Calculated properties

At the GGA-PBEsol level, Ge7Si (space group Amm2) shows a cell parameter a of 3.997 Å, a length of lattice vector b of 7.994 Å, a c lattice constant of 11.30 Å, a calculated density of 4.934 g/cm³ and an avg. NN distance rNN of 2.434 Å. According to MACE-MPA-0 (machine-learned potential), V2CN (space group P4/mmm) has an average volume per atom of 8.8 Å³ per atom. When Ta (Im-3m) is measured, the plasma energy is 7.2 eV (295 K, Drude fit). According to r²SCAN, Ta (space group Im-3m) has an electronic density of states near the Fermi level (within about 0.2 eV) of 1.256 states/eV per atom, an average band velocity magnitude at EF of 6.175 10⁵ m/s, a direction-averaged ωp of 8.852 eV and an orientation-averaged ρλ product of 4.332 10⁻¹⁶ Ω m². According to r²SCAN, HfWCN (space group R3m) (pressure: 5 GPa) has an electronic density of states near the Fermi level (within about 0.2 eV) of 0.293 states/eV per atom and an average band velocity magnitude at EF of 6.651 10⁵ m/s. At the MACE-MPA-0 (machine-learned potential) level, AgAlSSe (space group Cc) ((010) in-plane biaxial strain of +1.5%) shows a strain energy per atom of 2.632 meV/atom and a half-trace of the in-plane stress tensor (compression negative) of 1.193 GPa. At the MS2 level, a sheet of TiSnSe2Te2 (remark: doubtful) shows a work function φ of 5.46 eV. According to GGA-PBE, LaSbFe2O6 (space group R32) has an electronic density of states near the Fermi level (within about 0.2 eV) of 0.520 states/eV per atom, a spin polarisation in the vicinity of the Fermi level of -58.11 % and a largest atomic spin magnetic moment of 2.774 μ_B. At the PBE+D3(BJ) level, Mo2SSe3 (space group P3m1) ((0001) in-plane biaxial strain of +1.5%) shows a cell parameter a of 3.294 Å, a c lattice constant of 12.48 Å, a calculated density of 6.523 g/cm³, an avg. NN distance rNN of 2.497 Å, a minimum distance from Mo to its nearest neighbors of 2.424 Å and a longest Mo bond length in the first coordination shell of 2.540 Å.